At the mBJ level, SnSi2O6 (C2, no. 5) shows an average electron effective mass of 0.80 m_e.

At the PBEsol level, ordered ZrSi0.5Ge0.5O4 (Cm, no. 8) (remark: doubtful) shows a hole effective mass (harmonic mean over directions) of 8.631 m_e.

At the MACE-MPA-0 (machine-learned potential) level, Sr3Ru2SnO9 (P4/mmm, no. 123) ((110)-plane biaxial strain: -2%) shows a volume per atom of 12.8 Å³/atom.

According to PBEsol, CaCu5-type LaCo5 (P6/mmm, no. 191) (at a pressure of 3 GPa) has an a of 4.887 Å, a unit-cell edge length c of 3.913 Å, a mass density of 8.898 g/cm³, a mean NN distance of 2.480 Å, a shortest Co–neighbor distance in the first coordination shell of 2.412 Å and a distance from Co to its farthest first-shell neighbor of 2.443 Å. In the lab, LaCo5 (CaCu5 type, P6/mmm) at ambient pressure shows a density of 7.983 g/cm³ (X-ray density). In the lab, LaCo5 (P6/mmm) at ambient pressure shows a = 5.105, c = 3.966 Å.

At the MS2 level, ordered PbS0.25Se0.75 (P4/mmm, no. 123) shows a calculated lowest direct band-gap energy E_dir of 0.369 eV.

At the PBEsol level, ZrTaSi4 (F222, no. 22) (with the lattice vectors of TiTaSi4) shows a calculated bandgap of 0.00 eV.

At the PBE level, Cu shows a density of electronic states g(E) within roughly 0.2 eV on either side of the Fermi level of 0.306 states/eV per atom, a mean Fermi velocity ⟨v_F⟩ of 10.87 10⁵ m/s, a Voigt–Reuss–Hill shear modulus of 49.46 GPa, a Hill-averaged Young's modulus of 132.5 GPa, an elastic constant C11 of 171.9 GPa and an elastic constant C12 of 120.7 GPa. Experimentally, it has a shear modulus of 46 GPa (99.90% pure), a Young's modulus of 130 GPa (soft), a C11 of 168.4 GPa (single crystal, 300 K, adiabatic) and a C12 of 122 GPa (fcc).

According to PBE, a sheet of ZrSnS4 has a valence band maximum below the vacuum level of 6.60 eV.

At the PET-OMat-S (machine-learned potential) level, CaMnSb2 (I4/mmm, no. 139) (remark: not the ground state) shows a volume per atom of 25.1 Å³/atom.

According to PBEsol, TaW2N3 (R32, no. 155) ((0001)-plane biaxial strain: +3%) has a density of electronic states g(E) within roughly 0.2 eV on either side of the Fermi level of 0.473 states/eV per atom, an E_strained − E_unstrained of 38.02 meV per atom and a mean in-plane stress σ_∥ (positive = tensile) of 18.83 GPa.

At the PBEsol level, ordered Ga0.5Al0.5As0.5Sb0.5 (P3m1, no. 156) (remark: doubtful: the gap is so narrow that the bands may be inverted) shows an average electron effective mass of 0.11 m_e.

According to PBEsol, La2Ti2O5Te (P4/mmm, no. 123) has a mass density of 6.304 g/cm³, a mean NN distance of 2.204 Å, an a of 4.077 Å, a unit-cell edge length c of 9.211 Å and a ⟨d⟩ from the Te site to its 2 NNs of 2.768 Å.

According to PBEsol, ordered Sn0.25Si0.75 (R3m, no. 160) (+1.5% [0001] uniaxial strain) has a calculated bandgap of 0.00 eV.

At the PBE level, Fe (Fm-3m) (remark: doubtful) shows a compression modulus of 291 GPa. Experimentally, Fe (α, Im-3m) has a bulk modulus of 172 GPa (293 K).

At the RPBE level, α-V2O5 (Pmmn) shows a calculated lowest direct band-gap energy E_dir of 2.092 eV. As measured, it has a smallest direct gap of 2.3 eV (powder, diffuse reflectance).

According to LDA, SrAg2Al2 (I4/mmm) (remark: without LO-TO splitting) has a highest-frequency Γ mode without LO–TO splitting of 314 1/cm.

According to PBE, CoPd3Cu2Sn6 (P-3m1) (-3% uniaxial strain along [0001], other dimensions held) (remark: doubtful: the average over energy may be far from the value at the Fermi level itself, and can even change the other way) has a density of electronic states g(E) within roughly 0.4 eV on either side of the Fermi level of 0.481 states/eV per atom.

According to PBE, Nb5FeSn2 (I4/mcm, no. 140) has a calculated E_CBM − E_VBM over the mesh k-points only (may exceed the true E_g, taken as 0 if below 0.1 eV) of 0.00 eV.

According to r2SCAN, MnFe2CoB2 (Cm, no. 8) ((001)-plane biaxial strain: -1.6%) has a density of electronic states g(E) within roughly 0.2 eV on either side of the Fermi level of 0.544 states/eV per atom, a spin polarization around the Fermi energy of -49.67 % and a largest local spin magnetic moment μ_spin of 2.792 μB.

According to PET-OMat-S (machine-learned potential), MnPt2Ni9 (Cmmm) has an E_form of -0.08 eV per atom.

At the PBEsol level, rock-salt BaS (+1.5% biaxial strain in (001), no Poisson relaxation) shows a hole effective mass (harmonic mean over directions) of 0.530 m_e, an E_strained − E_unstrained of 5.007 meV per atom and a mean in-plane stress σ_∥ (positive = tensile) of 1.640 GPa.

According to revPBE, Li4Au2PbSn (R3m, no. 160) has a density of electronic states g(E) within roughly 0.2 eV on either side of the Fermi level of 0.264 states/eV per atom.

According to PBEsol, ThRu2 (Fd-3m) (+1% biaxial strain in the (001) plane) (remark: without LO-TO splitting) has a highest-frequency Γ mode without LO–TO splitting of 252 1/cm.

According to PET-OMat-S (machine-learned potential), ordered MgSn0.5Ge0.5N2 (Pc, no. 7) ((001)-plane biaxial strain: +2%) has a volume per atom of 13.5 Å³/atom.